Simulation summary

We ran MACE-MPA-0 (machine-learned potential) on AgLi₃Ba₄P₄ (#44) and found that its vt (polycrystal) is 2.477 km/s and its elastic-constant Debye temperature TD is 277.6 K.
We ran LDA on Al2B (P-3m1) and found that its mean atomic volume is 13.6 A^3/atom.
When SnZrO₄ (#14) is calculated with HSE06, the calculated direct band gap is 4.360 eV.
When MoSi5Sn6 (P3m1) is calculated with r2SCAN+D3(BJ), the mean atomic volume is 27.5 A^3/atom.
When unstrained WO3 (P21/c) is measured, the volume is 13.24 Å³/atom (diffraction). We ran PBEsol on monoclinic WO3 (P21/c) (-1% uniaxial strain along [100]) and found that its mean atomic volume is 13.7 A^3/atom.
When NbTiP₂ (#160) is calculated with r2SCAN, the 300 K lattice-scattering resistivity in the basal plane is 38.08 μΩ cm, the c-axis ρe-ph at 300 K is 30.62 μΩ cm, the EPC constant λ is 0.529 and the electronic mean free path ℓ at 300 K is 4.080 nm.
When LaTeBr (#129) is calculated with PET-OMAD-S (machine-learned potential), the mean atomic volume is 30.3 A^3/atom.
We ran r2SCAN-L on BaKAs (#216) and found that its enthalpy of formation is -0.92 eV/atom.
We ran GW (G0W0@PBE) on WSTe (#160) (at p = 2 GPa) and found that its calculated direct band gap is 1.769 eV.
When Pd₅CuTi₂ (#139) (under biaxial strain of -2.4% in the (001) plane) is calculated with EAM (force field) (remark: without LO-TO splitting), the highest Γ-point phonon frequency is 281 cm-1.
When Ti₃C₂N (#164) is calculated with PBEsol (remark: without LO-TO splitting), the highest Γ-point phonon frequency is 697 cm-1.
We ran HSE06 on Ag₃Pd₅ (#65) (remark: without LO-TO splitting) and found that its highest Γ-point phonon frequency is 199 cm-1.
We ran vdW-DF-cx on Sr₂GeO₄ (#40) and found that its enthalpy of formation is -2.76 eV/atom.
When ScLuAsTe (#160) is calculated with HSE06, the lowest optical-branch frequency at the BZ center (negative for an imaginary mode) is 106.7 cm-1.
When NaCa4B3N6 (Im-3m) is calculated with r2SCAN, the volumetric mass density is 2.635 g/cm³, the nearest-neighbor distance averaged over all atoms is 1.761 Å, the unit-cell parameter a is 7.229 Å and the mean distance between the calcium site and the 6 closest atoms is 2.600 Å.
We ran HSE03 on AuAgBr₂Cl₂ (#2) and found that its calculated electronic band gap is 1.25 eV.